First-principles data

Formula & Space group & System & Theory & Remark & Result & observed \\
\hline
antiperovskite La$_{3}$InO & - & (110) surface & r²SCAN & - & surface energy γ 1.10 J/m^2 & - \\
LaNi$_{3}$Cu$_{2}$ & P6/mmm, no. 191 & (11$\bar{2}$1) surface, spin-restricted & r²SCAN & - & work function Φ 3.82 eV & - \\
Ag3BiTe3 & R-3 & - & HSE06 with spin-orbit coupling where it matters, averaged at 300 K, over all directions & - & avg. m$_{h}$* at the HSE06 level 0.59 m0 & - \\
Ba$_{3}$Sc$_{2}$Cr$_{2}$As$_{2}$O$_{5}$ & I4/mmm, no. 139 & - & r²SCAN & - & cell volume per atom 17.9 Å³/atom & - \\
defect chalcopyrite CdAl$_{2}$Se$_{4}$ & - & - & the study of doping limits (r2SCAN+rVV10, against HSE06's band edges) & - & n-type Fermi-level limit below E$_{C}$ 0.14 eV; p-type pinning level E$_{pin}$ − E$_{VBM}$ 0.77 eV; larger of the doping-limit offsets E$_{C}$ − E$_{lim}$(n) and E$_{lim}$(p) − E$_{V}$ 0.77 eV & - \\
Cd4ZnTe5 & I-4 & - & r2SCAN+rVV10, without spin-orbit coupling, over all directions & - & conduction-band effective mass 0.10 m0 & - \\
Zr$_{10}$Al$_{3}$Sb$_{3}$ & P$\bar{6}$2m, no. 189 & - & r²SCAN & - & magnetic moment 0.00 μB per atom & - \\
Gd$_{2}$OSe$_{2}$ & Pnma, no. 62 & - & r²SCAN & - & cell volume per atom 22.7 Å³/atom & volume = 22.22 Å³/atom (153 K, diffraction) \\
α-Zr$_{5}$Si$_{4}$ & - & B in an interstitial position & r²SCAN & - & binding energy of an extra boron atom to the host lattice -0.78 eV; volume change on inserting one B atom 9.8 Å^3; difference in total cell magnetic moment (with minus without one interstitial B atom) 0.00 μ_B & - \\
cubic perovskite BaZrO$_{3}$ & - & ion: Cu, by: interstitial, directions: 1 & a search for hops corrected in HSE06 (with a learned potential, which alone relaxed some or all structures) & - & HSE06 diffusion barrier for interstitial copper along the most favourable path 1.31 eV & - \\
Sr$_{2}$PbO$_{4}$ & Pbam, no. 55 & - & a calculation of effective masses (r2SCAN on HSE06's structure, without spin-orbit coupling) & - & electron DOS mass 0.40 m0; hole density-of-states effective mass 5.07 m0; average effective mass of holes 3.75 m0; smallest splitting between the lowest and next conduction bands near the conduction band minimum 1.03 eV; minimum directional electron effective mass 0.34 m0; largest principal value of the conduction-band effective mass tensor 0.47 m0 & - \\
Ca$_{5}$Ga$_{6}$O$_{14}$ & Cmc2$_{1}$, no. 36 & Li in an interstitial position & a hydrogen-like model (on r2SCAN's band mass) & a hydrogen-like estimate & donor ionization energy ΔE$_{D}$ from the conduction band edge 0.05 eV; deepest defect transition level, from the nearer of the VBM and CBM 0.05 eV & - \\
La3InC & Pm-3m & - & r2SCAN+rVV10 & - & compression modulus 60 GPa & - \\
ZrTi$_{2}$O$_{6}$ & P1, no. 1 & - & the study of doping limits (r2SCAN, against HSE06's band edges) & - & p-type pinning level E$_{pin}$ − E$_{VBM}$ 1.88 eV & - \\
AgNbO$_{3}$ & C2/m, no. 12 & - & HSE & - & calculated smallest direct gap 3.14 eV & AgNbO3 (Pbcm): band gap = 2.8 eV (polycrystal, UV-vis absorption) \\
ThCu$_{2}$ & P6/mmm, no. 191 & - & r²SCAN & - & RMS Fermi velocity v$_{F}$,rms 5.29 10⁵ m/s; plasma energy along the a direction 5.22 eV; plasma energy along the b direction 5.22 eV; c-axis plasma frequency 3.95 eV & - \\